hybrid DFT (HSE06) gives SnInZn$_2$Ba (#119) an electronic DOS in a window of about ±0.2 eV centered on the Fermi energy of 0.286 states/eV per atom.

DFT (PBEsol) gives WHfAg$_2$O$_6$ (#148) an elastic Debye temperature θ$_D$ of 391.1 K.

DFT (PBEsol) predicts that HfMgSe$_3$ (#148) has an average electron effective mass of 0.78 mₑ.

DFT (r2SCAN) gives ScIn4N5 (I-4m2) a cell volume per atom of 15.4 Å³/atom.

DFT (r2SCAN) gives CaCd3O4 (Pm-3m) a crystal density of 6.952 g/cm³, an average distance from each atom to its closest neighbor of 2.362 Å, an a-axis lattice constant of 4.724 Å, an avg. distance from Ca to its 6 NNs of 2.362 Å and an avg. distance from Cd to its 6 NNs of 2.362 Å.

hybrid DFT (HSE06) gives Nb$_2$SrO$_6$ (#55) a calculated bandgap energy of 4.16 eV. In experiments on Nb2SrO6 (P21/c), the band gap is 4.18 eV (powder, UV-vis diffuse reflectance absorption edge).

DFT (r2SCAN) gives BiCrO3 (R-3c) (remark: not the ground state) an average electron effective mass of 0.50 mₑ.

hybrid DFT (HSE06) predicts that Mg$_3$BeTe$_4$ (#8) ([010] axis strained uniaxially by -1.5%) has a calculated minimum direct band gap of 3.067 eV.

rVV10 gives 2H-TaSe2 (P63/mmc) (-0.8% uniaxial strain along [1-100]) (remark: without LO-TO splitting) a top zone-centre optical mode of 251 1/cm.

DFT (PBEsol) predicts that NiRu$_3$Hf$_2$ (#166) has a cell volume per atom of 15.2 Å³/atom.

DFT (PBEsol) predicts that SnZnSb$_2$ (#122) ((001) in-plane biaxial strain of +3.6%) has a minimum optical phonon frequency ω$_{min}$ at the Γ point (imaginary modes negative) of 45.01 1/cm.

DFT (PBEsol) predicts that Pd$_4$Se (#114) (under biaxial strain of -3% in the (001) plane, other dimensions fixed) (remark: without LO-TO splitting) has a top zone-centre optical mode of 267 1/cm.

HSEsol predicts that Ga$_2$Ni$_2$MgLa (#164) has a calculated bandgap energy of 0.00 eV.

r2SCAN+SOC gives Ti3VRh2Pt2 (Fmmm) (remark: not the ground state; doubtful: it includes the strain energy of another functional's geometry) an E$_{form}$ of -0.77 eV/atom.

MACE-MPA-0 (machine-learned potential) gives CrCu2Pd (P4/mmm) a cell volume per atom of 13.7 Å³/atom.

hybrid DFT (HSE06) predicts that MoNb$_4$ (#87) ((001) in-plane biaxial strain of +0.5%) has a cell volume per atom of 17.4 Å³/atom.

evGW@r2SCAN predicts that NaH3N3C3O3Cl (R3m) has a calculated minimum direct band gap of 9.620 eV.

DFT (r2SCAN) gives Mg$_2$CaBaSr$_2$P$_2$As$_2$ (#8) an average high-frequency dielectric constant of 7.423 and a n$_∞$ (orientational average) of 2.724.

GFN1-xTB (tight binding) predicts that 2H-WS$_2$ (+2.25% shear deformation between [0001] and [1$\bar{1}$00]) (remark: doubtful: it relaxed to a cell whose proportions differ from the given one's by over 8%) has a minimum optical phonon frequency ω$_{min}$ at the Γ point (imaginary modes negative) of 22.30 1/cm.

WC predicts that GaMg$_2$ (#129) (in the Mg$_2$Si lattice) has an electronic DOS in a window of about ±0.2 eV centered on the Fermi energy of 0.375 states/eV per atom.

DFT (PBEsol) gives Ca$_8$N$_2$Bi$_2$TeSe (#38) a bulk modulus B$_0$ of 48 GPa.

PBEsol+U predicts that Zn$_3$S$_2$Se (#160) ((0001) in-plane biaxial strain of +3%) has a cell volume per atom of 20.6 Å³/atom.

DFT (r2SCAN) predicts that PdNiPt$_8$ (#83) ((001) in-plane biaxial strain of +0.8%) has an a-axis lattice constant of 6.221 Å, a unit-cell parameter c of 3.861 Å, a crystal density of 19.18 g/cm³, an average distance from each atom to its closest neighbor of 2.721 Å, a shortest bond length from Pt to its first coordination sphere of 2.709 Å and a longest center-to-vertex distance in the Pt coordination polyhedron of 2.842 Å.

HSE12 predicts that Zn$_4$AgInLa$_6$ (#139) has a calculated bandgap energy of 0.00 eV.